First-principles data

Formula & Symmetry & Functional & Atomic volume [Å³ per atom] & expt. \\
\hline
BaPbBr$_{4}$ (barium lead bromide) & P$\bar{1}$, #2 & r2SCAN+rVV10 & 34.6 & - \\
K$_{2}$Na$_{2}$OCl$_{2}$ & I4/mmm, #139 & r2SCAN & 23.3 & - \\
BiOHF2 & P2_1/m & r2SCAN+rVV10 & 12.0 & - \\
Mn$_{2}$FeCl$_{6}$ (manganese iron chloride) & Pnnm, #58 & r2SCAN+U & 22.2 & - \\
Li4TiS4 & P63mc & r2SCAN+D4 & 18.4 & - \\
cubic barium metastannate & Pm$\bar{3}$m, #221 & r2SCAN & 14.1 & volume 13.87 Å³/atom (diffraction) \\
NaVW$_{2}$O$_{8}$ (sodium vanadium tungsten oxide) & P1, #1 & r2SCAN+U & 11.5 & - \\
RbTlS & P4/nmm & r2SCAN+rVV10 & 31.7 & - \\
magnesium dihydride & P4/nmm, #129 & r2SCAN & 8.5 & MgH2 (P42/mnm): volume 10.27 Å³/atom (diffraction) \\
ordered NaBr$_{0.5}$Cl$_{0.5}$ & R$\bar{3}$m, #166 & PBE & 25.2 & - \\
Cs$_{2}$Zn$_{3}$N$_{2}$S & R$\bar{3}$m, #166 & r2SCAN & 23.2 & - \\
SrPbTi$_{2}$O$_{6}$ (strontium lead titanium oxide) & R3m, #160 & r2SCAN & 12.2 & - \\
MnLa2H7 & R-3m & PBE & 14.6 & - \\
MnCoIr$_{2}$ intermetallic & P4/mmm, #123 & r2SCAN & 13.3 & - \\
H$_{3}$SiAsO$_{6}$ & P6$_{3}$, #173 & r2SCAN+rVV10 & 8.2 & - \\
MgBeZnAs2 & P3m1 & r2SCAN+rVV10 & 17.8 & - \\